Simulation summary

* BeHg3Te2S2 in #38: r2SCAN meta-GGA V/N 27 Å3/atom
* RuIr5 in #123: GGA-PBEsol V/N 14 Å3/atom
* V4MoMn5 in P4/mmm: PET-OMat-S (machine-learned potential) V/N 12 Å3/atom
* Hf4Se in I-42d: GGA-PBEsol V/N 21 Å3/atom
* Na2AgCl3 in Fmmm: r2SCAN meta-GGA V/N 22 Å3/atom
* La2Ni3PtGe4 in #115: HSE06 hybrid DFT V/N 17 Å3/atom
* RhCoCu2Al6 in P3m1: GGA-PBEsol V/N 14 Å3/atom
* Hf2SeTe3 in #164: rev-vdW-DF2 V/N 29 Å3/atom
* RbAg2AuSe2 in #12: r2SCAN meta-GGA V/N 31 Å3/atom
* Ta2Mo in #12: PET-OMAD-S (machine-learned potential) V/N 17 Å3/atom
* VSnSe4 in #2: HSE06+D3(BJ) V/N 22 Å3/atom
* ScNiC2 in #129: r2SCAN+rVV10 V/N 10 Å3/atom
* Pb4Sn4Se5STe2 in #42: r2SCAN meta-GGA V/N 30 Å3/atom
* CaAuP in #194: GGA-PBEsol V/N 20 Å3/atom [observed: volume = 20.47 Å³/atom (diffraction)]
* Co4AgAl5 in P4/mmm: r2SCAN+rVV10 V/N 12 Å3/atom
* LiPrO2 in #14: GGA-PBEsol V/N 12 Å3/atom
* Ta4WC5 in #139: GGA-PBEsol V/N 11 Å3/atom
* FePd4 in #87: GGA-PBEsol V/N 14 Å3/atom
* HfTiSiGeO8 in Imm2: GGA-PBEsol V/N 10 Å3/atom
* VFeSb in P63/mmc: MACE-MPA-0 (machine-learned potential) V/N 15 Å3/atom
* BaSrAl4Ge4 in #65: GGA-PBEsol V/N 22 Å3/atom
* In2AlP2As in #1: PET-OMat-S (machine-learned potential) V/N 25 Å3/atom
* SrHBr2 in #6: PET-OMAD-S+D3(BJ) (machine-learned potential) V/N 24 Å3/atom
* AgAlTeSe in I212121: HSE06 hybrid DFT V/N 28 Å3/atom